Calculated properties

[PBEsol] ordered Hf0.5Zr0.5N [#123] (remark: without LO-TO splitting): highest zone-center phonon frequency = 523 cm-1
[PBEsol] double perovskite LiLa2TaO6 (remark: without LO-TO splitting): highest zone-center phonon frequency = 726 cm-1
[PBEsol] dichromium tritelluride (Cr2Te3) [#148] (remark: without LO-TO splitting): highest zone-center phonon frequency = 232 cm-1
[SevenNet-0 (machine-learned potential)] W2MoSi6 [#69] (remark: without LO-TO splitting): highest zone-center phonon frequency = 352 cm-1
[PET-OMat-S (machine-learned potential)] GaAl4As3Sb2 [R3m] (remark: without LO-TO splitting): highest zone-center phonon frequency = 357 cm-1
[PET-OMat-S+D3(BJ) (machine-learned potential)] ScInSe3 [P3m1] (remark: without LO-TO splitting): highest zone-center phonon frequency = 265 cm-1
[PET-OMat-S (machine-learned potential)] VTaNbC3 [#44] (remark: without LO-TO splitting): highest zone-center phonon frequency = 678 cm-1
[PET-OMAD-S (machine-learned potential)] ordered W0.5Mo0.5Si2 [#67] (remark: without LO-TO splitting): highest zone-center phonon frequency = 421 cm-1
[SevenNet-0 (machine-learned potential)] ordered Ga0.2Al0.8P [#82] (remark: without LO-TO splitting): highest zone-center phonon frequency = 393 cm-1
[SevenNet-0 (machine-learned potential)] FeCoNi2B2 [#42] (remark: without LO-TO splitting): highest zone-center phonon frequency = 541 cm-1
[PET-OMAD-S+D3(BJ) (machine-learned potential)] ordered Hf0.8Zr0.2Se2 [#12] (remark: without LO-TO splitting): highest zone-center phonon frequency = 247 cm-1
[PBE] ordered Ge0.5SiSn0.5C [#156] (remark: without LO-TO splitting): highest zone-center phonon frequency = 756 cm-1
[MACE-MPA-0 (machine-learned potential)] Pt3Au2Cu [C2/m] (remark: without LO-TO splitting): highest zone-center phonon frequency = 186 cm-1
[PBE] Sc5AlN6 [#12] (remark: without LO-TO splitting): highest zone-center phonon frequency = 656 cm-1
[PBEsol] HfZrTiN3 [P3m1] (remark: without LO-TO splitting): highest zone-center phonon frequency = 559 cm-1
[PBEsol] In3P2Sb [#156] (remark: without LO-TO splitting): highest zone-center phonon frequency = 308 cm-1; vs experimental value: In3P2Sb (alloy, F-43m): highest zone-centre phonon 295 cm⁻¹ (film, room-temperature Raman scattering)